Formula & Symmetry & Case & Theory & Remark & Result & expt. \\
\hline
RbGdIn2I6 & R3 & - & DFT-HSE06 & - & lowest optical-branch frequency at the BZ center (negative for an imaginary mode) 24.57 cm^-1 & - \\
MoRu2Si & P4/mmm & - & DFT-PBEsol & - & C13 230.7 GPa; C33 425.4 GPa; C44 164.3 GPa; Poisson's ratio (Voigt–Reuss–Hill average) 0.285; longitudinal wave speed cL in a polycrystal 6.977 km/s; polycrystalline transverse sound velocity 3.822 km/s & - \\
RuPtO4 & Cmmm & -2.4% isotropic strain within the (001) plane & DFT-r2SCAN & - & density of states N(E) averaged over approximately EF ± 0.2 eV 0.611 states/eV per atom; strain energy per atom 17.28 meV per atom; mean in-plane normal stress in the tension-positive convention -11.12 GPa & - \\
MgHg2MnTe4 & P-4m2 & - & DFT-PBEsol & not the ground state & average volume per atom 33.0 Å³ per atom & - \\
CaCu2GeS4 & I222 & - & PET-OMat-S (machine-learned potential) & - & average volume per atom 20.8 Å³ per atom & - \\
tetragonal MoO2 & - & - & mBEEF & - & average volume per atom 11.4 Å³ per atom & volume = 11.02 Å³/atom (diffraction) \\
Ti6Ga2P & P-62m & - & PET-OMat-S (machine-learned potential) & - & lowest optical-branch frequency at the BZ center (negative for an imaginary mode) 129.5 cm^-1 & - \\
BaSrAl4S4Se4 & C222 & at p = 2 GPa & DFT-r2SCAN & - & average volume per atom 25.2 Å³ per atom & - \\
Cd4Hg2STe5 & P3m1 & (0001) plane strained biaxially by +2%, remaining dimensions unchanged & DFT-r2SCAN & - & mean nearest-neighbour (NN) spacing 2.797 Å; shortest S–neighbor distance in the first coordination shell 2.556 Å; maximum first-shell S–neighbour separation r_max 2.764 Å & - \\
WCu3 & Pmm2 & - & DFT-r2SCAN & - & density of states N(E) averaged over approximately EF ± 0.2 eV 0.532 states/eV per atom; avg. Fermi velocity vF 3.579 10⁵ m/s; direction-averaged ωp 4.700 eV; (ρλ)_avg over directions 12.79 10⁻¹⁶ Ω m² & - \\
Ta2PtPd & Cmmm & +0.5% isotropic strain within the (001) plane & DFT-r2SCAN & - & maximum first-shell Pt–neighbour separation r_max 2.859 Å; out-of-plane strain normal to (001) -0.301 % & - \\
V2Se3 & R-3c & - & PBEsol+DMFT & not the ground state & maximum PM-phase persistent d-shell moment 1.266 μ_B; maximum short-time (τ = 0) d-shell moment 2.163 μ_B; quasiparticle mass renormalisation 2.746 & - \\
Cs4Na2Li2TeSe3 & Fmm2 & at p = 1.5 GPa & DFT-HSE06 & - & unit-cell parameter a 9.689 Å; length of lattice vector b 9.754 Å; c 15.87 Å; crystal density 4.235 g/cm^3; mean nearest-neighbour (NN) spacing 3.078 Å; shortest Se–neighbor distance in the first coordination shell 2.763 Å & - \\
ZrPt2Se4Te2 & P3m1 & - & HISS & - & calculated bandgap energy 0.00 eV & - \\
Cu3Zn & P-6m2 & - & rMS-RPBEl & - & average volume per atom 12.0 Å³ per atom & - \\
CsZn4BiAs2 & P4/mmm & ε_[001] = -1%, uniaxial & DFT-r2SCAN & - & unit-cell parameter a 4.275 Å; c 11.04 Å; crystal density 6.196 g/cm^3; mean nearest-neighbour (NN) spacing 2.720 Å; shortest As–neighbor distance in the first coordination shell 2.518 Å; maximum first-shell As–neighbour separation r_max 2.518 Å & - \\
LaYSiSe & R3m & - & DFT-r2SCAN & doubtful & phonon-limited basal-plane resistivity at 300 K 56.04 uOhm cm; 300 K lattice-scattering resistivity along c 71.95 uOhm cm; dimensionless electron–phonon coupling λel-ph 0.129; average distance an electron travels between collisions at 300 K 15.00 nm & - \\
L12 TaIr3 & Pm-3m & at p = 2 GPa & PET-MAD-S 1.6 (machine-learned potential) & without LO-TO splitting & top zone-centre optical mode 173 cm^-1 & - \\
YScIn2N4 & R3m & [0001] axis strained by -3%, remaining dimensions unchanged & DFT-r2SCAN & - & calculated bandgap energy 1.62 eV & - \\
Sr2Mn4PbGe3 & Amm2 & - & PET-OMat-S (machine-learned potential) & - & lowest optical-branch frequency at the BZ center (negative for an imaginary mode) 58.63 cm^-1 & - \\
CaAgCuSi2 & I-4m2 & at p = 6 GPa & DFT-HSE06 & - & density of states N(E) averaged over approximately EF ± 0.2 eV 0.239 states/eV per atom & - \\
K2O & P42/mnm & - & LDA (VWN) & - & CBM effective mass 0.35 mₑ & - \\
V2MoO8 & Cmm2 & -2% uniaxial strain along [001] & DFT (LDA) & - & calculated minimum direct band gap 1.194 eV & - \\
Sn2S2SeTe & P3m1 & - & DFT-HSE06 & - & calculated bandgap energy 0.00 eV & - \\
NbAg4 & I4/m & -3% isotropic strain within the (001) plane & DFT-r2SCAN & - & out-of-plane strain normal to (001) 4.119 % & - \\
ordered Hf0.75Ti0.25O2 & P-43m & - & DFT-PBEsol & - & average volume per atom 10.6 Å³ per atom & - \\
Li3Ag2AuF6 & C2/m & - & r2SCAN+D3(BJ)-ATM & - & average volume per atom 11.7 Å³ per atom & - \\
Rb4CdP2 & R-3m & - & DFT-PBEsol & - & calculated bandgap energy 0.67 eV & - \\
ZnAl2Se4 & P-42m & - & DFT-PBEsol & - & E_f -0.79 eV/atom & - \\
half-Heusler LiInGe & F-43m & - & DFT-HSE06 & - & average volume per atom 21.0 Å³ per atom & - \\
delta-TaNO & - & -1.5% isotropic strain within the (001) plane & DFT-PBEsol & without LO-TO splitting & top zone-centre optical mode 776 cm^-1 & unstrained TaNO (P21/c): highest zone-centre phonon = 835 cm⁻¹ (powder, Raman at ambient conditions) \\
MnIrCoSi & F-43m & at p = 12 GPa & SevenNet-0 (machine-learned potential) & - & average volume per atom 12.0 Å³ per atom & - \\